Calculations on orthorhombic yttrium barium copper oxide in #47 with revPBE+D3 (remark: without LO-TO splitting) yield a highest-frequency Γ mode without LO–TO splitting of 584 cm-1.
Calculations on cesium silver antimony chloride double perovskite in #225 with HSE06+D3 yield a mean atomic volume of 30 A^3/atom. Experimentally, it has a volume of 30.32 Å³/atom (213 K, diffraction).
Calculations on monoclinic K3CdB5O10 in #14 with B3LYP (remark: it relaxed far from the starting structure) yield an a-axis lattice constant of 7.833 angstrom, a lattice parameter b of 19.580 angstrom, a c-axis length of 8.565 angstrom and a unit cell parameter beta of 120.15 °.
Calculations on Hg7InS6Cl5 in P-1 with HSEsol yield a mean atomic volume of 25 A^3/atom. Experimentally, it has a volume of 25.02 Å³/atom (293 K, diffraction).
Calculations on tetragonal ammonium dihydrogen arsenate in #122 with r²SCAN+rVV10 yield a formation energy of -1.0 eV/atom. When it is measured, the formation enthalpy is -1052 kJ/mol (298 K).
Calculations on Heusler alloy Ru2TiGe with r²SCAN yield a mean atomic volume of 14 A^3/atom.
With LDA, we obtain for AlB2-type zirconium diboride in #191 an isotropic modulus of rigidity of 250 GPa, a tensile modulus (isotropic) of 568 GPa, a ν (polycrystalline) of 0.138, an elastic stiffness c11 of 605 GPa, an elastic stiffness c12 of 62.0 GPa and an elastic stiffness c13 of 139 GPa. In the lab, it shows a shear modulus of 221 GPa, a Young's modulus of 500 GPa (ceramic, 298 K), a Poisson's ratio of 0.11 (polycrystal), a C11 of 568 GPa (hexagonal), a C12 of 56.9 GPa (single crystal, 300 K) and a C13 of 121 GPa (hexagonal).
Calculations on rhombohedral nickel orthotellurate in #146 with PBEsol yield a longitudinal sound speed of 6.65 km s⁻¹, a vT of 3.40 km s⁻¹ and a TD of 522 K.
Calculations on orthorhombic Pb3(B3O7)(NO3) in #62 with r²SCAN yield a formation energy of -1.7 eV/atom.
With PBE, we obtain for monazite-type samarium phosphate (remark: of the electrons alone, at long wavelengths) a refr. index of 1.87 and a birefringence Δn of 0.0798.
Calculations on double perovskite cesium sodium iron chloride with PBE+U yield a calculated energy band gap of 1.8 eV. Experiment gives Cs2NaFeCl6 (Fm-3m) a band gap of 2.48 eV (cubic ordered double perovskite, single crystal, 90 K, optical absorption).
Calculations on tetragonal yttrium tetraboride in #127 with PET-OMat (a learned potential that was trained on PBE), at its own relaxed structure and not DFT's yield a formation energy of -0.6 eV/atom. In experiments on it, the formation enthalpy is -261.7 kJ/mol, or -0.5425 eV/atom (UB4 type, 298 K, reaction calorimetry with Pt).
Calculations on orthorhombic Sr2(VO)3(SeO3)5 in #62 with PBE yield a V spin magnetic moment ms of 0.66 μ_B.
With PET-OMATPES (a learned potential that was trained on r²SCAN), at its own relaxed structure and not DFT's, we obtain for CrSi in P213 a formation energy of -0.3 eV/atom. Experiment gives CrSi (P213) a formation enthalpy of -60.4 kJ/mol, or -0.313 eV/atom (298 K).
Calculations on orthorhombic palladium diselenide in #61 with LDA yield a formation energy of -0.3 eV/atom.
Calculations on C15 HfCo2 in Fd-3m with RPBE yield a mean atomic volume of 14 A^3/atom. As measured, it has a volume of 13.68 Å³/atom (diffraction).
Calculations on calcite-type iron borate with LDA yield an a-axis lattice constant of 4.419 angstrom and a c-axis length of 13.357 angstrom. Experimentally, it has a = 4.628, c = 14.488 Å (calcite type, 298 K, X-ray powder diffraction).
Calculations on antifluorite magnesium plumbide (at the r2SCAN geometry) with CAM-B3LYP yield a calculated energy band gap of 2.2 eV.
With PBE, we obtain for Gd4GaSbS9 in Aea2 (remark: in its own antiferromagnetic order) a net spin moment of 0.0 μ_B/atom.
With MS2, we obtain for rock salt ytterbium telluride an a-axis lattice constant of 6.180 angstrom. In experiments on it, a = 6.34 Å (NaCl type).
Calculations on cubic perovskite rubidium calcium fluoride with PBE0 yield a mean atomic volume of 18 A^3/atom. Measurements on it find a volume of 17.56 Å³/atom (diffraction).
With HISS, we obtain for inverse spinel magnesium indium sulfide in #74 (at the r2SCAN geometry) a calculated energy band gap of 2.5 eV.
Calculations on monoclinic RbInS2 in #15 with LAK yield a mean atomic volume of 30 A^3/atom. In the lab, it shows a volume of 29.33 Å³/atom (diffraction).
Calculations on cubic Laves phase ScCo2 with revPBE+D3 yield an a-axis lattice constant of 6.781 angstrom. When it is measured, a = 6.921 Å (C15 Cu2Mg type).
With r²SCANh, we obtain for monoclinic cobalt phosphorus trisulfide in #12 a formation energy of -0.5 eV/atom.
Calculations on Rb4Ge(P2Se6)2 in Pca21 with HSEsol yield a calculated smallest direct gap of 2.41 eV.
With PBEsol, we obtain for cubic iron monoaluminide in #221 a formation energy of -0.3 eV/atom. When FeAl (Pm-3m) is measured, the formation enthalpy is -12.2 kcal/mol (B2).
Calculations on chalcopyrite CuAlSe2 in I-42d with vdW-DF2 yield a mean atomic volume of 24 A^3/atom. In experiments on it, the volume is 21.54 Å³/atom (diffraction).
Calculations on cubic thulium(III) sulfide in #206 with PBE yield an a-axis lattice constant of 12.552 angstrom. Experiment gives Tm2S3 (Ia-3) a = 12.489 Å (diffraction).
Calculations on skutterudite rhodium triantimonide (at the r2SCAN geometry) with HSE06 yield a calculated energy band gap of 0.1 eV.
Calculations on alpha-zirconium monosilicide with r²SCAN-L yield a formation energy of -0.9 eV/atom. Measurements on it find a formation enthalpy of -37 kcal/mol (FeB type, 298 K).
With r²SCAN, we obtain for auricupride (Cu3Au) a longitudinal sound speed of 4.30 km s⁻¹.